First-principles data

According to r2SCAN, substitutional cesium on the barium site in BaScGeH (P-6m2) (1 in 8) has a lattice parameter along the a axis of 4.750 Å, a unit-cell parameter c of 4.713 Å, a ⟨d⟩ from the doped site to its 3 NNs of 2.879 Å and a per-atom volume change ΔV/V<sub>0</sub> of 0.332 %.
According to PBE, substitutional iron on the aluminum site (site 3 of 6) in Al<sub>3</sub>N<sub>2</sub>P (P3m1) (1 in 18) has a lattice parameter along the a axis of 3.332 Å, a unit-cell parameter c of 16.83 Å, a ⟨d⟩ from the doped site to its 3 NNs of 2.115 Å and a per-atom volume change ΔV/V<sub>0</sub> of -0.184 %.
According to PBEsol, substitutional zirconium on the scandium site in ScHf<sub>5</sub> (P-62m) (1 in 6) has a lattice parameter along the a axis of 5.487 Å, a unit-cell parameter c of 4.981 Å, a ⟨d⟩ from the doped site to its 12 NNs of 3.138 Å and a per-atom volume change ΔV/V<sub>0</sub> of 0.011 %.
At the PBEsol level, cubic STO (Pm-3m) shows a lattice parameter along the a axis of 3.893 Å. As measured, it has a = 3.9 Å (cubic).
According to r2SCAN, substitutional antimony on the selenium site in palladium diselenide (Pa-3) (1 in 16) has a lattice parameter along the a axis of 6.258 Å, a ⟨d⟩ from the doped site to its 4 NNs of 2.632 Å and a per-atom volume change ΔV/V<sub>0</sub> of 1.009 %.
At the PBEsol level, substitutional germanium on the gallium site in Ag<sub>2</sub>GaAlO<sub>4</sub> (P-3m1) (1 in 4) shows a lattice parameter along the a axis of 2.928 Å, a unit-cell parameter c of 12.45 Å, a ⟨d⟩ from the doped site to its 6 NNs of 1.931 Å and a per-atom volume change ΔV/V<sub>0</sub> of 0.966 %.
At the PBEsol level, substitutional phosphorus on the selenium site (site 4 of 4) in Mg<sub>3</sub>Zn<sub>4</sub>S<sub>3</sub>Se<sub>4</sub> (Imm2) (12.5% P) shows a lattice parameter along the a axis of 3.936 Å, a cell length b of 3.938 Å, a unit-cell parameter c of 40.19 Å, a ⟨d⟩ from the doped site to its 4 NNs of 2.330 Å and a per-atom volume change ΔV/V<sub>0</sub> of -0.988 %.
At the PBE level, BaPt<sub>2</sub>S<sub>3</sub> (P4<sub>1</sub>2<sub>1</sub>2) shows a lattice parameter along the a axis of 6.877 Å and a unit-cell parameter c of 12.43 Å. In the lab, it shows a = 6.765, c = 12.349 Å (diffraction).
According to PBEsol, SnGe<sub>2</sub>SSe<sub>2</sub> (P3m1) has a lattice parameter along the a axis of 3.962 Å and a unit-cell parameter c of 9.942 Å.
At the PBEsol level, substitutional chlorine on the selenium site in Li<sub>4</sub>SrSe<sub>2</sub>Br<sub>2</sub> (P4/mmm) (1 in 8) shows a lattice parameter along the a axis of 4.494 Å, a unit-cell parameter c of 11.24 Å, a ⟨d⟩ from the doped site to its 4 NNs of 2.474 Å and a per-atom volume change ΔV/V<sub>0</sub> of 0.007 %.
At the rVV10 level, WMoSe4 (P-6m2) shows a lattice parameter along the a axis of 3.354 Å and a unit-cell parameter c of 13.15 Å.
At the PBEsol level, Pt<sub>2</sub>STe (P2<sub>1</sub>/m) shows a lattice parameter along the a axis of 6.556 Å, a cell length b of 3.754 Å, a unit-cell parameter c of 6.784 Å, a density of 11.25 g/cm3, a ⟨d<sub>NN</sub>⟩ of 2.380 Å and a β (conventional cell) of 103.5 deg.
At the PBE+D3(BJ) level, Sb<sub>4</sub>Se<sub>3</sub>Te<sub>3</sub> (Pm) shows a lattice parameter along the a axis of 7.173 Å, a cell length b of 4.147 Å, a unit-cell parameter c of 9.953 Å, a density of 6.389 g/cm3, a ⟨d<sub>NN</sub>⟩ of 2.922 Å and a β (conventional cell) of 103.7 deg.
According to PBEsol, substitutional phosphorus on the silicon site (site 3 of 3) in GeSi<sub>5</sub> (I-4m2) (1 in 25) has a lattice parameter along the a axis of 3.859 Å, a unit-cell parameter c of 16.43 Å, a ⟨d⟩ from the doped site to its 4 NNs of 2.365 Å and a per-atom volume change ΔV/V<sub>0</sub> of -0.771 %.
At the PBEsol level, Ta<sub>3</sub>Nb<sub>3</sub>V<sub>2</sub>N<sub>8</sub> (P3m1) shows a lattice parameter along the a axis of 2.889 Å and a unit-cell parameter c of 22.44 Å.
At the PBE level, Ni<sub>3</sub>AgCu<sub>2</sub>Sn<sub>2</sub> (Cmmm) shows a lattice parameter along the a axis of 7.944 Å, a cell length b of 14.66 Å and a unit-cell parameter c of 3.978 Å.
At the PBEsol level, substitutional lead on the germanium site (next to 4 Pd and 5 Pt) in PdPtGe (Cm) (1 in 9) shows a lattice parameter along the a axis of 6.791 Å, a cell length b of 11.72 Å, a unit-cell parameter c of 3.478 Å, a ⟨d⟩ from the doped site to its 9 NNs of 2.699 Å and a per-atom volume change ΔV/V<sub>0</sub> of 2.772 %.
At the PBE level, TaMn (Cmmm) shows a lattice parameter along the a axis of 3.180 Å, a cell length b of 4.586 Å, a unit-cell parameter c of 4.035 Å, a density of 13.31 g/cm3, a ⟨d<sub>NN</sub>⟩ of 2.569 Å and a shortest interatomic distance of 2.569 Å.
According to PBEsol, Ge2SiN4 (P21/m) has a lattice parameter along the a axis of 7.884 Å, a cell length b of 3.024 Å, a unit-cell parameter c of 7.916 Å, a density of 4.642 g/cm3, a ⟨d<sub>NN</sub>⟩ of 1.778 Å and a β (conventional cell) of 119.6 deg.
At the PBEsol level, Fe4Co (C2/m) (remark: doubtful) shows a lattice parameter along the a axis of 8.014 Å, a cell length b of 2.416 Å, a unit-cell parameter c of 5.921 Å, a density of 9.393 g/cm3, a ⟨d<sub>NN</sub>⟩ of 2.404 Å and a β (conventional cell) of 119.4 deg.
At the PBEsol level, substitutional hafnium on the tantalum site in BaTa<sub>3</sub>O<sub>6</sub> (R3m) (11.1% Hf) shows a lattice parameter along the a axis of 12.18 Å, a unit-cell parameter c of 2.862 Å, a ⟨d⟩ from the doped site to its 6 NNs of 2.174 Å and a per-atom volume change ΔV/V<sub>0</sub> of 0.638 %.
At the r2SCAN level, rock-salt cadmium telluride shows a lattice parameter along the a axis of 6.087 Å, a density of 7.070 g/cm3, a ⟨d<sub>NN</sub>⟩ of 3.043 Å and an average distance from Te to its 6 nearest neighbors of 3.043 Å. Experiment gives CdTe (cubic, F-43m) a density of 5.85 g/cm³.
At the PBE level, substitutional antimony on the beryllium site in Be<sub>4</sub>TeO<sub>7</sub> (F-43m) (1 in 16) shows a lattice parameter along the a axis of 7.831 Å, a ⟨d⟩ from the doped site to its 4 NNs of 2.053 Å and a per-atom volume change ΔV/V<sub>0</sub> of 6.901 %.
According to r2SCAN, P_As (next to 2 As, 2 Cr and 4 V) in VCrAs₂ (Pmc2₁) (25% P substitution) has a lattice parameter along the a axis of 3.262 Å, a cell length b of 6.126 Å, a unit-cell parameter c of 5.630 Å, a ⟨d⟩ from the doped site to its 8 NNs of 2.526 Å and a per-atom volume change ΔV/V<sub>0</sub> of -3.153 %.
At the PBEsol level, orthorhombic BaI2 (Pnma) shows a lattice parameter along the a axis of 8.785 Å, a cell length b of 5.244 Å, a unit-cell parameter c of 10.61 Å, a density of 5.316 g/cm3, a ⟨d<sub>NN</sub>⟩ of 3.478 Å and a shortest interatomic distance of 3.418 Å. Measurements on it find a = 8.922, b = 5.304, c = 10.695 Å (diffraction, on the paper's own axes) and a density of 5.15 g/cm³ (orthorhombic, 298 K).
According to PBE, substitutional copper on the zinc site in ilmenite-type zinc metastannate (25% Cu) has a lattice parameter along the a axis of 5.375 Å, a unit-cell parameter c of 14.26 Å, a ⟨d⟩ from the doped site to its 3 NNs of 2.068 Å and a per-atom volume change ΔV/V<sub>0</sub> of -0.324 %.
At the r2SCAN level, substitutional chlorine on the selenium site in Mo<sub>3</sub>InSe<sub>3</sub> (P6<sub>3</sub>/m) (8.33% Cl) shows a lattice parameter along the a axis of 9.053 Å, a unit-cell parameter c of 4.487 Å, a ⟨d⟩ from the doped site to its 4 NNs of 2.643 Å and a per-atom volume change ΔV/V<sub>0</sub> of 0.089 %.
At the PBEsol level, substitutional tin on the magnesium site in MgLa<sub>6</sub>Al (P4/mmm) (1 in 4) shows a lattice parameter along the a axis of 4.939 Å, a unit-cell parameter c of 9.897 Å, a ⟨d⟩ from the doped site to its 12 NNs of 3.483 Å and a per-atom volume change ΔV/V<sub>0</sub> of -0.523 %.
According to PBE, Ga<sub>3</sub>NAs<sub>2</sub> (I-4m2) has a lattice parameter along the a axis of 3.801 Å, a unit-cell parameter c of 15.92 Å, a density of 5.386 g/cm3, a ⟨d<sub>NN</sub>⟩ of 2.277 Å and a shortest interatomic distance of 2.134 Å.
According to PBEsol, substitutional palladium on the iridium site in Nb<sub>3</sub>Ir (Pm-3n) (1 in 8) has a lattice parameter along the a axis of 5.116 Å, a ⟨d⟩ from the doped site to its 12 NNs of 2.882 Å and a per-atom volume change ΔV/V<sub>0</sub> of 0.154 %.
According to PBEsol, substitutional phosphorus on the arsenic site in SrAgNiAs<sub>2</sub> (I-4m2) (under +2% of biaxial strain in the (001) plane, 25% P) has a lattice parameter along the a axis of 4.340 Å, a unit-cell parameter c of 10.11 Å, a ⟨d⟩ from the doped site to its 5 NNs of 2.378 Å and a per-atom volume change ΔV/V<sub>0</sub> of -2.230 %.
According to PBEsol, SiGe (P3m1) has a lattice parameter along the a axis of 3.924 Å and a unit-cell parameter c of 12.85 Å.